Calculated properties

formula, symmetry, case, method, remark, result, observed
TiTa3Co8, P3m1, +0.75% uniaxial strain along [0001], PBEsol, -, DOS within ~0.4 eV of EF 1.425 states/eV per atom; E(ε) − E(0) 0.787 meV atom⁻¹; uniaxial stress σ (positive in tension) 2.902 GPa, -
cubic Au₅Zn₈, "I4̄3m, cubic", on the lattice of Cu5Zn8, RPBE, doubtful, DOS within ~0.4 eV of EF 0.152 states/eV per atom, -
cubic Cr₄CuFeS₈, "F4̄3m, cubic", -, PBE, not the ground state, DOS within ~0.4 eV of EF 0.530 states/eV per atom; DOS spin polarization near EF 9.45 %; largest local spin magnetic moment μ_spin 2.971 μ_B, "ordered moment 3.06 μB (powder, for Fe, neutron diffraction)"
hexagonal CoMo₂NiP₂, "P6̄2m, hexagonal", -1% biaxial strain in the (0001) plane, PBE, -, "DOS within ~0.4 eV of EF 0.591 states/eV per atom; E(ε) − E(0) 3.592 meV atom⁻¹; average in-plane normal stress (+ tensile, − compressive) -4.638 GPa", -
tetragonal Be₁₂V, "I4/mmm, tetragonal", +0.5% biaxial strain in the (001) plane, LDA, -, DOS within ~0.4 eV of EF 0.243 states/eV per atom; largest local spin magnetic moment μ_spin 0.000 μ_B, -
orthorhombic AsCuTe, "Pnma, orthorhombic", -, LDA, -, DOS within ~0.4 eV of EF 0.210 states/eV per atom, -
CaCl2-type vanadium dioxide, "Pnnm, orthorhombic", -, PW91, -, DOS within ~0.4 eV of EF 0.523 states/eV per atom; DOS spin polarization near EF 80.05 %; largest local spin magnetic moment μ_spin 1.007 μ_B, -
IrMoO5, Pmma, +1.2% shear strain between [001] and [010], optB88-vdW, -, DOS within ~0.4 eV of EF 0.401 states/eV per atom; E(ε) − E(0) 0.343 meV atom⁻¹; stress in shear 0.776 GPa, -
orthorhombic N₆Nb₅Zr, "Cmmm, orthorhombic", at 3 GPa, r2SCAN, -, DOS within ~0.4 eV of EF 0.426 states/eV per atom, -
trigonal Ga₆N₅P, "P3m1, trigonal", +2% biaxial strain in the (0001) plane, r2SCAN, -, DOS within ~0.4 eV of EF 0.034 states/eV per atom, -
monoclinic CrMo₇N₈, "Cm, monoclinic", "-1.5% biaxial strain in the (001) plane, other dimensions held", PBE, -, "DOS within ~0.4 eV of EF 0.442 states/eV per atom; E(ε) − E(0) 9.750 meV atom⁻¹; average in-plane normal stress (+ tensile, − compressive) -10.96 GPa", -
TaW3S6Te2, P-6m2, +3% biaxial strain in the (0001) plane, PBE+D3(BJ), doubtful, DOS within ~0.4 eV of EF 0.251 states/eV per atom, -
Sn6C5Ge, Cm, -, PBEsol, -, DOS within ~0.4 eV of EF 0.086 states/eV per atom, -
trigonal Hf₃N₆Nb₂Zr, "P3m1, trigonal", -3% biaxial strain in the (0001) plane, PBE, -, "DOS within ~0.4 eV of EF 0.324 states/eV per atom; E(ε) − E(0) 29.07 meV atom⁻¹; average in-plane normal stress (+ tensile, − compressive) -13.53 GPa", -
orthorhombic NiPt₃Si₈, "Cmmm, orthorhombic", at 5 GPa, optB88-vdW, -, DOS within ~0.4 eV of EF 0.302 states/eV per atom, -
monoclinic Co₄IrSi₁₀, "C2/m, monoclinic", -, RPBE, -, DOS within ~0.4 eV of EF 0.356 states/eV per atom, -
cubic iron (Fe), "Fm3̄m, cubic", spins alternating (001) planes, r2SCAN+rVV10, -, DOS within ~0.4 eV of EF 1.045 states/eV per atom; ΔE relative to the FM-initialized calculation 220.2 meV per Fe atom, -
tetragonal Ba₄O₁₂SbScTa₂, "P4/mmm, tetragonal", -, PBEsol, -, DOS within ~0.4 eV of EF 0.130 states/eV per atom, -
Pb2HfNbO6, P4/mmm, P4/mmm order with 33% unlike pairs, r2SCAN, -, DOS within ~0.4 eV of EF 0.339 states/eV per atom, -
AuBi, P4/nmm, on the lattice of InBi, PBE+D3(BJ), -, DOS within ~0.4 eV of EF 0.724 states/eV per atom; highest Γ-point phonon frequency of the simulation cell 84.97 cm^-1, -
trigonal S₇Se₃Ti₅, "P3m1, trigonal", -, optB88-vdW, -, DOS within ~0.4 eV of EF 0.252 states/eV per atom, -
monoclinic C₅Sn₆, "C2/m, monoclinic", +6.75% shear strain between [010] and [001], revPBE, -, DOS within ~0.4 eV of EF 0.288 states/eV per atom, -
AuAgGa4, Pmn21, +1.6% biaxial strain in the (010) plane, PBE, -, DOS within ~0.4 eV of EF 0.333 states/eV per atom, -
WMo2VSe8, P-6m2, -, PBE+D3(BJ), -, DOS within ~0.4 eV of EF 0.172 states/eV per atom; DOS spin polarization near EF -21.61 %; largest local spin magnetic moment μ_spin 0.792 μ_B, -
PtSSe, P-1, -, LDA (VWN), -, DOS within ~0.4 eV of EF 0.203 states/eV per atom, -
Mo3WO8, P2/m, -, PBE, -, DOS within ~0.4 eV of EF 0.352 states/eV per atom, -
rhombohedral Fe₆Ge₃LiSn, "R3m, rhombohedral", "-2.4% biaxial strain in the (0001) plane, other dimensions held", PBEsol, doubtful, DOS within ~0.4 eV of EF 0.737 states/eV per atom; largest local spin magnetic moment μ_spin 1.600 μ_B, -
W2MoReSe8, P3m1, -2% uniaxial strain along [1-100], PBE+D3(BJ), -, DOS within ~0.4 eV of EF 0.245 states/eV per atom; largest local spin magnetic moment μ_spin 0.000 μ_B; E(ε) − E(0) 4.192 meV atom⁻¹; uniaxial stress σ (positive in tension) -3.273 GPa, -
monoclinic niobium dioxide (NbO₂), "C2/m, monoclinic", "+2.25% biaxial strain in the (001) plane, other dimensions held", WC, "doubtful: the average over energy may be far from the value at the Fermi level itself, and can even change the other way", DOS within ~0.4 eV of EF 0.336 states/eV per atom, -
monoclinic CP₅Ti₆, "P2/m, monoclinic", -, SCAN, "doubtful: the average over energy may be far from the value at the Fermi level itself, and can even change the other way", DOS within ~0.4 eV of EF 0.538 states/eV per atom, -
trigonal B₈N₅P₃, "P3m1, trigonal", -, r2SCAN+D3(BJ), -, DOS within ~0.4 eV of EF 0.120 states/eV per atom, -
cubic niobium ditelluride (NbTe₂), "Pa3̄, cubic", -, PBE+D3(BJ), -, DOS within ~0.4 eV of EF 1.313 states/eV per atom; E − E_1T 378.8 meV atom⁻¹, -